{"compound": "orthorhombic Zn2RhO4", "space_group": "Imma", "method": "HSE06", "theoretical energy gap [eV]": 0.84}
{"compound": "LiBa4GaSb4", "space_group": "I222", "method": "r²SCAN+rVV10", "E_form [eV/atom]": -1.13}
{"compound": "orthorhombic Sc4ZrN2", "space_group": "Immm", "method": "r2SCAN", "E_form [eV/atom]": -1.17}
{"compound": "ScMnCoSi2", "space_group": "P4/nmm", "system": "(103) surface", "method": "r2SCAN", "γ_surf [J/m^2]": 1.74}
{"compound": "MgMn2Te3", "space_group": "I4/mmm", "method": "r²SCAN+rVV10", "volume per atom [Å³ per atom]": 28.0}
{"compound": "Zr7B8N3", "space_group": "P-3m1", "system": "neutral N vacancy", "method": "r2SCAN", "neutral vacancy formation energy E_f for the highest-electronegativity element [eV]": 3.28, "net moment change per monovacancy (ΔM_vac) [μB]": 0.00}
{"compound": "rhombohedral CaSn8", "space_group": "R-3m", "method": "r2SCAN", "volume per atom [Å³ per atom]": 34.2}
{"compound": "orthorhombic GaTi3O6", "space_group": "Pmma", "method": "r²SCAN+U", "density ρ [g/cm³]": 4.21, "E_compound − E_competing phases [meV per atom]": 36, "total DOS at the Fermi energy [per eV per atom]": 0.09}
{"compound": "tetragonal LiCu10Ta4Ni2S16", "space_group": "P-4m2", "method": "r²SCAN+rVV10", "theoretical energy gap [eV]": 0.00}
{"compound": "orthorhombic yttrium arsenate (YAsO4)", "space_group": "Cmcm", "method": "r2SCAN", "E_form [eV/atom]": -2.52}
{"compound": "CsAgBr2", "space_group": "Cmcm", "system": "(010) surface", "method": "r2SCAN", "ionization potential (IP) [eV]": 4.95}
{"compound": "triclinic La11CoNiSb10Te", "space_group": "P1", "method": "r2SCAN", "theoretical energy gap [eV]": 0.00}
{"compound": "monoclinic K8Ag2MoS8", "space_group": "Cc", "method": "r2SCAN", "modulus of elasticity in shear [GPa]": 6, "Young's modulus [GPa]": 17}
{"compound": "Mn4Cu2AlGe", "space_group": "I4mm", "method": "r2SCAN", "volume per atom [Å³ per atom]": 13.4}
{"compound": "rhombohedral Hf8MnB18", "space_group": "R-3m", "method": "r2SCAN", "density ρ [g/cm³]": 10.55, "E_compound − E_competing phases [meV per atom]": 28, "cohesion energy [eV/atom]": 7.09, "total DOS at the Fermi energy [per eV per atom]": 0.10}
{"compound": "orthorhombic Ho4Ga2AlSi2", "space_group": "Amm2", "method": "r2SCAN", "E_form [eV/atom]": -0.78}
{"compound": "monoclinic CsKFe2VO5(PO4)", "space_group": "C2/m", "method": "r²SCAN+U", "E_form [eV/atom]": -2.21}
{"compound": "Pd2HfTaSe6", "space_group": "P-1", "method": "r²SCAN+rVV10", "net spin moment [Bohr magnetons per atom]": 0.00}
{"compound": "trigonal Zr7C2", "space_group": "P3", "method": "r2SCAN", "density ρ [g/cm³]": 6.22, "E_compound − E_competing phases [meV per atom]": 101, "cohesion energy [eV/atom]": 6.51, "total DOS at the Fermi energy [per eV per atom]": 0.92}
{"compound": "orthorhombic CrSeI", "space_group": "Pmmn", "system": "start: HSE06", "method": "spin-polarised G₀W₀@HSE06 (with r²SCAN+U's spin-orbit coupling added)", "G0W0(HSE06) quasiparticle gap including SOC [eV]": 1.32, "conduction band edge spin splitting (HSE06+G0W0 with SOC) [eV]": 1.35, "HSE06+G0W0+SOC energy of the lowest empty d level relative to the conduction band minimum [eV]": 0.00}
{"compound": "orthorhombic platinum sesquioxide (Pt2O3)", "space_group": "Cmce", "method": "r2SCAN", "theoretical energy gap [eV]": 0.38}
{"compound": "trigonal CdAlBiSe", "space_group": "P3m1", "method": "r²SCAN+D4", "E_form [eV/atom]": -0.39}
{"compound": "hexagonal sodium iodide (NaI)", "space_group": "P63/mmc", "method": "the RPA on formation and cohesion (on r²SCAN's orbitals)", "RPA-calculated E_form [eV/atom]": -1.53, "cohesive energy E_coh from ACFDT-RPA [eV/atom]": 2.62, "experiment": "NaI (Fm-3m): formation enthalpy = -287.8 kJ/mol (298 K); NaI (NaCl structure, Fm-3m): cohesive energy = 2.5 eV per atom"}
{"compound": "epsilon-diiron nitride", "method": "r2SCAN", "remark": "the magnetic order is undecided", "max. atomic moment [μB]": 2.66, "magnetization [T]": 0.73, "unsigned degree of spin polarisation at EF [%]": 7, "magnetic energy difference ΔE = E_other − EFM (lowest-energy other order) [meV per magnetic atom]": -15.2, "experiment": "Fe2N (Pbcn): ordered moment = 0.06 μB (for Fe, average moment per Fe); Fe2N (ζ, Pbcn): saturation moment per atom = 0.033 μB (0 K)"}
{"compound": "tetragonal SrZn2MoN4", "space_group": "I-42d", "method": "r2SCAN", "density ρ [g/cm³]": 5.17, "E_compound − E_competing phases [meV per atom]": 178, "cohesion energy [eV/atom]": 4.13}
{"compound": "monoclinic MgB12H9", "space_group": "C2", "method": "r²SCANh", "net spin moment [Bohr magnetons per atom]": 0.00}
{"compound": "LaAl3", "space_group": "Cmcm", "method": "r2SCAN", "density ρ [g/cm³]": 4.03, "cohesion energy [eV/atom]": 4.15, "total DOS at the Fermi energy [per eV per atom]": 0.218, "experiment": "LaAl3 (P63/mmc): density = 4.12 g/cm³ (X-ray density)"}
{"compound": "tetragonal barium acetylide", "method": "r2SCAN", "theoretical energy gap [eV]": 1.93}
{"compound": "BaPdAs2", "space_group": "Cmcm", "method": "r2SCAN", "E_form [eV/atom]": -0.93}
{"compound": "GeSb4Se4", "space_group": "R-3m", "method": "r²SCAN+rVV10", "E_form [eV/atom]": -0.17}
{"compound": "orthorhombic LiCuMn3Te4", "space_group": "Pna21", "method": "r2SCAN", "density ρ [g/cm³]": 5.85, "cohesion energy [eV/atom]": 3.20}
{"compound": "WCoB", "space_group": "Pnma", "system": "(210) surface, no spin", "method": "r2SCAN", "workfunction [eV]": 5.01}